First-principles data

Calculations on C$_{2}$InSnV$_{4}$ [P$\bar{6}$m2] with MACE-MPA-0 (machine-learned potential) (remark: without LO-TO splitting) yield a highest phonon wavenumber at q = 0 (without LO–TO splitting) of 518 cm⁻¹.
Calculations on AuPd$_{2}$Tl [P4$_{2}$/mmc] (P = 4 GPa) with r²SCAN yield a N(E) within ~0.4 eV of E$_{F}$ of 0.340 states/eV per atom.
With DFT-LDA, we obtain for N$_{4}$Ta$_{2}$VW [P3m1] (biaxial ε$_{∥}$ = -3.6%, (0001) plane) a theoretical E$_{gap}$ of 0.00 eV.
Calculations on hexagonal close-packed nickel (+1.5% shear deformation between [0001] and [1$\bar{1}$00]) with r²SCAN yield a mean nearest-neighbour (NN) spacing of 2.446 angstrom, a shortest bond length from Ni to its first coordination sphere of 2.446 angstrom and a longest Ni–neighbour distance in the first coordination sphere of 2.497 angstrom.
With r²SCAN+rVV10, we obtain for Cd$_{4}$MnRh$_{2}$ [P4/mmm] a heat of formation of -0.07 eV atom⁻¹.
With HSEsol, we obtain for SrCa3Po4 [Pm-3m] an absorption edge at α = 10 μm⁻¹ of 3.017 eV, an optical reflectivity at a wavelength of 589 nm of 22.76 %, an optical constant n at 589 nm of 2.825, an imaginary refractive index (589 nm) of 0.000, an optical constant n at 193 nm of 1.847 and an imaginary refractive index (193 nm) of 2.362.
With vdW-DF-cx, we obtain for Au$_{2}$IrLa$_{4}$Rh$_{3}$ [Cm] (+0.75% strain applied along the [100] axis) a N(E) within ~0.2 eV of E$_{F}$ of 0.694 states/eV per atom.
With HSE, we obtain for CoS$_{8}$Ti$_{4}$ [C2/m] a net magnetization of 0.10 μB/atom.
With r²SCAN, we obtain for AuCs$_{5}$O$_{2}$Se [P4/mmm] a m$_{e}$* of 1.01 m0.
Calculations on Hf$_{3}$P$_{4}$Ti [P3m1] with GGA-PBEsol yield an atomic volume of 17.0 A^3/atom.
Calculations on MoSnV$_{2}$ [Ama2] (biaxial ε$_{∥}$ = -0.75%, (010) plane) with PET-OMat-S (machine-learned potential) yield an atomic volume of 15.6 A^3/atom.
With PET-OMAD-S (machine-learned potential), we obtain for Bi$_{2}$GeSe$_{2}$Te$_{2}$ [R$\bar{3}$m] (remark: doubtful: it relaxed to a cell whose proportions differ from the given one's by over 8%) a polycrystalline shear modulus in the Voigt-Reuss-Hill approximation of 10.29 GPa, an aggregate Young's modulus Y (VRH) of 28.66 GPa, an elastic modulus C$_{11}$ of 52.88 GPa, an elastic modulus C$_{12}$ of 36.17 GPa, an elastic modulus C$_{13}$ of 41.28 GPa and an elastic modulus C$_{33}$ of 63.87 GPa.
Calculations on Mo$_{2}$Te$_{8}$TiW [Imm2] with DFT-LDA (remark: doubtful: it includes the strain energy of another functional's geometry) yield a heat of formation of -0.26 eV atom⁻¹.
Calculations on HfPbRh [Pnma] (+0.75% strain applied along the [100] axis) with GGA-PBEsol yield an atomic volume of 19.7 A^3/atom.
With GGA-PBEsol, we obtain for PdZr [P4/nmm] (remark: doubtful: differences from other cells or methods may come from unequal k-meshes, smearings or other settings) a polycrystalline shear modulus in the Voigt-Reuss-Hill approximation of 49.90 GPa, an aggregate Young's modulus Y (VRH) of 133.6 GPa, an elastic modulus C$_{11}$ of 169.7 GPa, an elastic modulus C$_{12}$ of 132.6 GPa, an elastic modulus C$_{13}$ of 106.5 GPa and an elastic modulus C$_{33}$ of 213.7 GPa.
With PET-OMat-S (machine-learned potential), we obtain for wurtzite zinc sulphide [P6$_{3}$mc] (input structure: wurtzite (B4)) an atomic volume of 20.2 A^3/atom. Experiment gives it a volume of 19.81 Å³/atom (diffraction).